First-principles data

compound; symmetry; case; theory; remark; result; measured
hafnium nickel antimonide Hf6NiSb2; P-62m; (11-20) surface plane, NSP calculation; r2SCAN; -; E_surf 1.77 J/m^2; -
HfCo3Al2 intermetallic; P-3m1; (10-14) surface plane; r2SCAN; -; E_surf 2.20 J/m^2; -
chalcostibite CuSbS2; -; -; r²SCAN+rVV10; -; formation energy from the elements -0.33 eV per atom; formation enthalpy -126.9 kJ/mol (powder, 298 K, EMF with a Cu+ solid electrolyte)
copper gallium aluminum telluride Cu2GaAlTe4; I-4; -; strained cells' levels (r²SCAN, without spin-orbit coupling); -; valence-band deformation potential 1.9 eV; -
V3Zn2 intermetallic; I4/mmm; -; r2SCAN; -; "maximum local moment m_max 1.50 Bohr magnetons; saturation magnetization 0.00 T; magnitude of the spin polarization at the Fermi level 0.00 %; magnetic energy difference ΔE = E_other − E_FM (lowest-energy other order) -60 meV per magnetic atom"; -
magnesium zinc selenide Mg3ZnSe4; P-43m; temperature: 300; Boltzmann equation in the hybrid HSE06; -; "average κ_L at 300 K (HSE06, BTE) 15.97 W/m·K; lattice thermal conductivity along the least conductive direction at 300 K (BTE, HSE06) 15.97 W/m·K; ratio of κ_L along the most conductive direction to that along the least conductive at 300 K (Boltzmann transport, HSE06) 1.00; average phonon broadening relative to mode frequency at 300 K from the BTE with the HSE06 hybrid functional 0.77 %; fractional contribution of the wave-like channel to κ_ph at T = 300 K (BTE, HSE06 force constants) 1.03 %"; -
C-type GaP3O9; Cc; (130) surface; r2SCAN; perhaps lowered by a distortion; E_surf 1.25 J/m^2; -
iron uranium oxide FeUO4; Pca21; -; r²SCAN+U with the gap of HSE06, with independent particles; -; "k_film(248 nm) 0.96; real part of the film's complex refractive index at 248 nm 2.37"; -
Pt; Fm-3m; -; r²SCAN, with independent particles; -; "k_film(365 nm) 3.29; real part of the film's complex refractive index at 365 nm 1.41"; -
barium zirconium oxide Ba4Zr3O10; I4/mmm; -; HSE06; -; computed bandgap 4.71 eV; -
gallium telluride Ga3Te; R-3m; (10-14) surface plane; r²SCAN+rVV10; -; work function Φ 4.34 eV; -
titanium gallium carbide Ti3Ga3C; Fd-3m; -; r2SCAN; -; electrical resistivity due to phonon scattering at 300 K in the direction of highest conductivity (r²SCAN plus any spin-orbit coupling correction) 120.62 micro-ohm cm; -